{"formula": "HfSn5N8", "sg": "R-3m", "xc": "AM05", "volume [Å³/atom]": 13.2}
{"formula": "NbCo2Fe", "sg": "P4/mmm, #123", "xc": "PBEsol", "remark": "not the ground state", "lowest optical phonon at the zone centre (negative if imaginary) [cm⁻¹]": 152.8}
{"formula": "ordered Hf0.8Zr0.2SSe", "sg": "P3m1, #156", "xc": "rVV10", "remark": "doubtful: the gap is so narrow that the bands may be inverted", "hole mass (harmonic mean over directions) [m_e]": 0.268}
{"formula": "HfReIr2Co2Al2", "sg": "P-4m2", "xc": "WC", "remark": "doubtful: the smearing may have much effect on the result", "magnetic moment [μB/atom]": 0.00}
{"formula": "ZrIrNiSn", "sg": "R3m, #160", "xc": "PBEsol", "remark": "doubtful: the cells may differ in a second way, such as a distortion that only some of them made, so their differences needn't come from the stated change", "shortest distance from Zr to its first shell of neighbours [Å]": 2.741}
{"formula": "C5FeS5", "sg": "C2/c", "case": "at 4 GPa", "xc": "r²SCAN+rVV10", "lattice constant a [Å]": 11.93, "lattice constant b [Å]": 6.956, "lattice constant c [Å]": 10.41, "density [g/cm³]": 2.338, "mean distance to the nearest neighbour [Å]": 1.559, "shortest distance from Fe to its first shell of neighbours [Å]": 1.755}
{"formula": "MnGe", "sg": "P6/mmm, #191", "case": "NSP calculation", "xc": "HSE12s", "theoretical band gap [eV]": 0.00, "experiment": "MnGe (P213): band gap = 0 eV (a metal, no gap)"}
{"formula": "Na2TlNbO4", "sg": "I-42m", "xc": "SCAN", "formation energy [eV/atom]": -2.12}
{"formula": "Sn2TiSe5Te", "sg": "P3m1, #156", "xc": "r²SCAN+rVV10", "lattice constant a [Å]": 3.785, "lattice constant c [Å]": 18.89, "density [g/cm³]": 5.726, "mean distance to the nearest neighbour [Å]": 2.694}
{"formula": "NiPt3Te4", "sg": "Fmmm, #69", "case": "+3% biaxial strain parallel to (001), zero out-of-plane strain", "xc": "r2SCAN", "mean distance to the nearest neighbour [Å]": 2.594, "shortest distance from Ni to its first shell of neighbours [Å]": 2.562, "longest distance from Ni to its first shell of neighbours [Å]": 2.562}
{"formula": "MoGe2", "sg": "Pnma, #62", "xc": "LDA", "theoretical band gap [eV]": 0.00, "experiment": "MoGe2 (phase not stated): band gap = 0 eV (metallic, no gap)"}
{"formula": "YMn2P2", "sg": "I4/mmm", "xc": "MACE-MPA-0 (machine-learned potential)", "elastic constant C44 [GPa]": 82.66, "Poisson's ratio (Hill average)": 0.266, "longitudinal speed of sound in a polycrystal [km/s]": 6.367, "transverse speed of sound in a polycrystal [km/s]": 3.595, "elastic Debye temperature [K]": 490.3}